We ran HSEsol on Ca2Ga2O5 (Ima2) (-1% biaxial strain in the (001) plane) and found that its computed Eg (direct) is 4.034 eV. We ran HISS on triclinic C32H22Br2O2 (No. 2) and found that its computed Eg (direct) is 4.142 eV. When ZrN2O6F2 (P-3m1) is calculated with HSE06+D3, the computed Eg (direct) is 4.608 eV. We ran GW (G0W0@r²SCAN) on trigonal CdHg3Zn4Se8 (No. 156) (-1.6% (10-10) biaxial strain) and found that its computed Eg (direct) is 0.541 eV. We ran HSEsol on tetragonal CaAl2ZrO6 (No. 123) (at the lattice parameters of SrAl2ZrO6) and found that its computed Eg (direct) is 3.795 eV. When Cu2MgGeS2Se2 (C2) is calculated with r²SCAN, the computed Eg (direct) is 0.803 eV. When tetragonal ordered Si0.25Ge0.75 (No. 115) is calculated with DFT-LDA, the computed Eg (direct) is 0.550 eV. We ran GW (G0W0@r²SCAN) on orthorhombic CsSr2BiO5 (No. 71) and found that its computed Eg (direct) is 3.299 eV. When SrSe2 (C2/c) is calculated with r²SCAN, the computed Eg (direct) is 0.888 eV. When monoclinic SnZn2SeS2 (No. 12) is calculated with HSE, the computed Eg (direct) is 0.870 eV and the reciprocal of the direction-averaged inverse hole effective mass is 0.584 m0. When monoclinic Pb4Sn3S6Se (No. 8) is calculated with HSE, the computed Eg (direct) is 0.233 eV. We ran HSE on Ba2SnTe3 (C2/c) and found that its computed Eg (direct) is 2.326 eV. When hexagonal magnesium telluride (No. 194) (at 4 GPa) is calculated with r²SCAN, the computed Eg (direct) is 1.188 eV. As measured, MgTe (zincblende, F-43m) at ambient pressure has a band gap of 3.4 eV (direct, low temperature). When rhombohedral LuZnPO (No. 166) (under uniaxial strain of +1.2% in the [0001] direction) is calculated with HSE, the computed Eg (direct) is 1.755 eV, the E_strain is 1.350 meV per atom and the tension-positive uniaxial stress is 2.100 GPa. We ran GGA-PBEsol on orthorhombic indium monosulfide (No. 58) (strained +3.38% in shear between [010] and [100]) and found that its computed Eg (direct) is 1.451 eV. Experimentally, unstrained InS (orthorhombic, Pnnm) has a smallest direct gap of 2.58 eV (single crystal, 10 K, optical absorption). When trigonal SrAg2SeTe (No. 156) is calculated with HSE, the computed Eg (direct) is 1.206 eV and the reciprocal of the direction-averaged inverse hole effective mass is 0.300 m0.